With vdW-DF-cx, we obtain for La2NiZnO6 (space group C2/m, no. 12) a volume of 11.5 Å³ per atom.

In experiments on unstrained C10H12N2O8S2 (P-1), the volume is 10.53 Å³/atom (diffraction). With HSE06+D3, we obtain for C10H12N2O8S2 (space group P-1) (+1% biaxial strain in the (001) plane) a volume of 10.4 Å³ per atom.

With optPBE-vdW, we obtain for Ta6Al7 (space group R-3m) (-1% uniaxial strain along [11-20]) a volume of 16.3 Å³ per atom.

With PET-MAD-S 1.6 (machine-learned potential), we obtain for BaSrPCl (space group R3m, no. 160) a volume of 32.8 Å³ per atom.

With PET-OMat-S (machine-learned potential), we obtain for Fe8CoNi (space group P3m1) a volume of 10.4 Å³ per atom.

Calculations on Hg2SnS2Te (space group P3m1, no. 156) with DFT-PBEsol yield a volume of 23.4 Å³ per atom.

Calculations on CuSn2Te3 (space group Immm) with PET-OMat-S (machine-learned potential) yield a volume of 28.1 Å³ per atom.

Calculations on NbMoIr6 (space group P-6m2, no. 187) with PET-MAD-S 1.6 (machine-learned potential) yield a volume of 14.7 Å³ per atom.

With DFT-PBEsol, we obtain for Cd2SnSiAs4 (space group Ama2, no. 40) a volume of 25.9 Å³ per atom.

Calculations on NiGa3 (space group P42/mnm, no. 136) with DFT (LDA) yield a volume of 15.2 Å³ per atom.

Calculations on TiRhCoZn (space group F-43m) with DFT-HSE06 yield a volume of 12.9 Å³ per atom.

In experiments on IrSn (P63/mmc) at ambient pressure, the volume is 19.05 Å³/atom (diffraction). Calculations on NiAs-type IrSn (space group P63/mmc, no. 194) (at 3 GPa) with DFT-PBEsol yield a volume of 18.8 Å³ per atom.

With r²SCAN+D3(BJ), we obtain for C6H6Ga2F2O4 (space group P-1, no. 2) a volume of 10.4 Å³ per atom.

Calculations on CdZn3PbO6 (space group R3m) with DFT-r2SCAN yield a volume of 13.2 Å³ per atom.

Calculations on Ru3CoCu6Al2 (space group Cm, no. 8) with SevenNet-0 (machine-learned potential) (remark: doubtful: it relaxed to a cell whose proportions differ from the given one's by over 8%) yield a volume of 12.7 Å³ per atom.

Calculations on Ba7Bi3O2 (space group I4/mmm) with DFT-r2SCAN yield a volume of 35.5 Å³ per atom.

When unstrained TiO2 (I41/amd) is measured, the volume is 11.36 Å³/atom (diffraction). Calculations on anatase TiO2 (space group I41/amd) (-2% biaxial strain in the (001) plane) with PET-OMat-S (machine-learned potential) yield a volume of 11.6 Å³ per atom.

With DFT-r2SCAN, we obtain for Mo7Co6 (space group R-3m, no. 166) (+3% uniaxial strain along [1-100]) a volume of 13.0 Å³ per atom.

With HSE06+D3, we obtain for CI2Se4 (space group Pna21, no. 33) (at 6 GPa) a volume of 23.8 Å³ per atom.

Calculations on InSb4Te7 (space group P-3m1, no. 164) (+0.8% biaxial strain in the (0001) plane) with r²SCAN+D3(BJ) yield a volume of 32.3 Å³ per atom.

Measurements on C22H12N2O2S (P-1) at ambient pressure find a volume of 10.21 Å³/atom (173 K, diffraction). With HSE06+D3(BJ), we obtain for C22H12N2O2S (space group P-1) (at 2 GPa) a volume of 8.9 Å³ per atom.

Calculations on Sc2GeN (space group P63/mmc, no. 194) with OFR2 yield a volume of 15.1 Å³ per atom.

With DFT-r2SCAN, we obtain for CdHgZnTe3 (space group P3m1, no. 156) a volume of 32.9 Å³ per atom.

Calculations on YLa2O4Cl (space group P4/mmm, no. 123) with DFT-r2SCAN yield a volume of 18.2 Å³ per atom.